Calculated properties

Crystal, Space group, System, Functional, Remark, Result, experiment
Cr4C5, I4/m, -, HSE06, -, computed band gap E_g 0.0 eV, -
monoclinic mercury bromide HgBr3, C2, -, GAM, -, average volume per atom 39 Å3/atom, -
tetragonal potassium aluminum gallium telluride K2AlGaTe4, I-42m, -, PBEsol, -, lowest ω_opt(Γ) (< 0 if imaginary) 60.15 cm⁻¹, -
chalcopyrite AgInTe2, -, -, OFR2, -, computed band gap E_g 0.3 eV, band gap 0.96 eV
monoclinic mercury gallium selenide HgGa2Se2, C2/m, -, PBEsol, doubtful, "orientationally averaged electronic relative permittivity ε_r,∞ 8.544; isotropically averaged refractive index n(λ → ∞) 2.923", -
hexagonal intermetallic NbNiAg, P63/mmc, -, PBEsol, without LO-TO splitting, highest phonon wavenumber at q = 0 (without LO–TO splitting) 248 cm⁻¹, -
tetragonal intermetallic Ta2Nb, I4/mmm, -, LDA, -, lowest ω_opt(Γ) (< 0 if imaginary) 139.9 cm⁻¹, -
trigonal ZrTaSeTe3, P3m1, +0.5% biaxial strain in the (0001) plane, r²SCAN+SOC, -, "near-Fermi-level density of states (DOS, window half-width ≈ 0.2 eV) 0.487 states/eV per atom", -
half-Heusler NbIrGe, F-43m, -, MACE-MPA-0 (machine-learned potential), without LO-TO splitting, highest phonon wavenumber at q = 0 (without LO–TO splitting) 170 cm⁻¹, -
tetragonal barium zirconium titanium nitride Ba2ZrTiN4, P4mm, -, LAK, -, enthalpy of formation -1.5 eV atom⁻¹, -
tetragonal intermetallic ZrIr2Ga, P4/mmm, -, HSE06, -, average volume per atom 16 Å3/atom, -
monoclinic scandium aluminum nitride ScAlN2, Cm, on the lattice of ScGaN2, r²SCAN, -, computed smallest valence-to-conduction band gap at the same k-point 3.289 eV, -